Simulation summary

* Ba2La2ZnW2O12 in R-3: r²SCAN relative coherence contribution to the lattice thermal conductivity at 300 K (BTE, r2SCAN) 21 %, lattice thermal conductivity anisotropy κ$_{max}$/κ$_{min}$ at 300 K (r2SCAN) 1.4, minimum over directions of the r2SCAN lattice thermal conductivity (LTC) at 300 K 1.79 W/(m·K), mean fractional phonon linewidth ⟨Γ/ω⟩ at T = 300 K from r²SCAN 4.0 %, highest principal lattice thermal conductivity (LTC) at 300 K from an r2SCAN phonon BTE calculation 2.51 W/(m·K), mean free path above which phonons carry half of the heat at 300 K (Boltzmann transport, r²SCAN) 25.0 nm
* TiSnO$_4$ in P2/c, No. 13: r²SCAN relative coherence contribution to the lattice thermal conductivity at 300 K (BTE, r2SCAN) 4 %, ratio of κ$_L$ in the most conductive direction to that in the least conductive at 300 K (Boltzmann transport, r²SCAN) 1.53, smallest principal value of the lattice thermal conductivity tensor at 300 K from the Boltzmann transport equation with r²SCAN 9.25 W/(m·K), ⟨Γ/ω⟩ (phonon BTE, r2SCAN, 300 K) 1.7 %, highest principal lattice thermal conductivity (LTC) at 300 K from an r2SCAN phonon BTE calculation 14.11 W/(m·K), mean free path above which phonons carry half of the heat at 300 K (Boltzmann transport, r²SCAN) 58.7 nm
* CaAlO(BO$_3$) in Ccc2, No. 37: Boltzmann equation in r2SCAN relative coherence contribution to the lattice thermal conductivity at 300 K (BTE, r2SCAN) 13 %, lattice thermal conductivity (κ$_{xx}$ + κ$_{yy}$ + κ$_{zz}$)/3 at 300 K (r2SCAN, BTE) 3.77 W/(m·K), lattice thermal conductivity anisotropy κ$_{max}$/κ$_{min}$ at 300 K (r2SCAN) 1.6, minimum over directions of the r2SCAN lattice thermal conductivity (LTC) at 300 K 2.85 W/(m·K), mean fractional phonon linewidth ⟨Γ/ω⟩ at T = 300 K from r²SCAN 2.1 %
* Li4TiGeO6 in C2/c: Boltzmann equation in r2SCAN relative coherence contribution to the lattice thermal conductivity at 300 K (BTE, r2SCAN) 19 %, average lattice thermal conductivity at 300 K (r2SCAN) 4.2 W/(m·K), ratio of κ$_L$ in the most conductive direction to that in the least conductive at 300 K (Boltzmann transport, r²SCAN) 1.79, smallest principal value of the lattice thermal conductivity tensor at 300 K from the Boltzmann transport equation with r²SCAN 2.83 W/(m·K), ⟨Γ/ω⟩ (phonon BTE, r2SCAN, 300 K) 4.2 %
* SmPO4 in P6222: Boltzmann equation in r2SCAN relative coherence contribution to the lattice thermal conductivity at 300 K (BTE, r2SCAN) 6 %, average lattice thermal conductivity at 300 K (r2SCAN) 4.2 W/(m·K), ratio of κ$_L$ in the most conductive direction to that in the least conductive at 300 K (Boltzmann transport, r²SCAN) 1.79, smallest principal value of the lattice thermal conductivity tensor at 300 K from the Boltzmann transport equation with r²SCAN 3.32 W/(m·K), mean fractional phonon linewidth ⟨Γ/ω⟩ at T = 300 K from r²SCAN 1.7 % [expt.: SmPO4 (P21/c): thermal conductivity 3.9 W/(m K) (polycrystal, 323 K)]
* Na$_2$TaNbS$_4$ in Pmma, No. 51: r²SCAN relative coherence contribution to the lattice thermal conductivity at 300 K (BTE, r2SCAN) 1 %, lattice thermal conductivity anisotropy κ$_{max}$/κ$_{min}$ at 300 K (r2SCAN) 5.0, minimum over directions of the r2SCAN lattice thermal conductivity (LTC) at 300 K 3.92 W/(m·K), mean fractional phonon linewidth ⟨Γ/ω⟩ at T = 300 K from r²SCAN 0.8 %, highest principal lattice thermal conductivity (LTC) at 300 K from an r2SCAN phonon BTE calculation 19.64 W/(m·K), mean free path above which phonons carry half of the heat at 300 K (Boltzmann transport, r²SCAN) 61.0 nm